Simulation summary

The (100) surface of Al5P2As3 (I-4m2) (4.0 Å film) was studied in DFT-r2SCAN, where its average nearest-neighbour interatomic distance equals 2.336 Å, its slab thickness between the outermost nuclei equals 2.926 Å and its shortest interatomic contact equals 2.277 Å.
The (001) surface of HfTiO4 (C2/m) (19.6 Å film) was studied in DFT-PBE, where its surface energy γ equals 0.46 J m-2.
Within DFT-PBE, In3AsSb2 (#8) is found to have a unit-cell parameter a of 7.933 Å, a lattice parameter b of 13.77 Å and a c lattice constant of 4.598 Å.
Within DFT-PBE, a slab cut parallel to the (111) plane of tantalum (Ta) (thickness ≈ 10 Å, Fe substituted for the outermost Ta) is found to have an average nearest-neighbour interatomic distance of 2.640 Å, an out-of-plane distance between the outermost atoms of 8.473 Å and a minimum distance d_min from a substitution site to any atom in the rest of the slab of 2.347 Å.
Within DFT-PBE, a (0 1 0)-oriented BaPd2SbBi surface (#25) (film thickness 7.3 Å) is found to have a DOS within ~0.2 eV of EF of 0.818 states/eV per atom.
Within DFT-PBE, a neutral Al-on-Sb antisite in AlSb (Cmc21) (under -1% of biaxial strain in the (10-10) plane, 32-atom cell) is found to have an average outward relaxation of the first-neighbor shell around the defect of -0.095 Å and a largest displacement of a host atom of 0.134 Å.
In experiments on AgI (F-43m), the band gap is 2.8 eV (zincblende). Within AM05, zinc-blende silver iodide is found to have a computed bandgap of 1.33 eV.
Y2SrB2O7 (#155) was studied in SevenNet-0 (machine-learned potential), where its K0 equals 61 GPa.
Within DFT-PBEsol, Be incorporated on the Al sublattice (site 4 of 5) in Al5Ga3As4Sb4 (#156) (20% Be doping) is found to have a computed energy of the lowest unoccupied state relative to the highest occupied state of 0.000 eV.
Within DFT-PBE, Ti incorporated on the Na sublattice in CuAu-type BiNa (1 in every 16 substituted) is found to have a unit-cell parameter a of 3.501 Å, a c lattice constant of 4.752 Å, an average distance from the dopant site to its 12 nearest neighbors of 3.320 Å and a relative variation of the volume per atom of 0.222 %.
Within SevenNet-l3i5 (machine-learned potential), MoHfN2 (#187) is found to have an enthalpy of formation of -0.94 eV atom⁻¹.
Within DFT-PBEsol, neutral Ti on the Zr site in ordered Zr0.5Ti0.5N (#166) (28-atom supercell) is found to have an average outward relaxation of the first-neighbor shell around the defect of -0.053 Å and a largest displacement of a host atom of 0.053 Å.
A nanosheet of BiSbTe3 (#10) (layer count 2) was studied in PBEsol+D3(BJ), where its IP equals 4.87 eV.
Within HSE06@PBE, AlGa2PAs2 (#119) is found to have a computed largest energy gap near the Fermi level of 2.095 eV and a computed energy of the lowest unoccupied state relative to the highest occupied state of 2.095 eV.
Within DFT-HSE06, Be2PI (R3m) is found to have a computed direct band gap of 3.257 eV.
In experiments on LuVO4 (I41/amd), a = 7.023, c = 6.231 Å (powder XRD at ambient conditions) and the density is 6.23 g/cm³ (zircon type). zircon-type lutetium orthovanadate (#141) was studied in DFT-PBEsol, where its unit-cell parameter a equals 6.966 Å, its c lattice constant equals 6.157 Å, its theoretical density equals 6.446 g cm⁻³, its average nearest-neighbour interatomic distance equals 1.793 Å and its shortest interatomic contact equals 1.708 Å.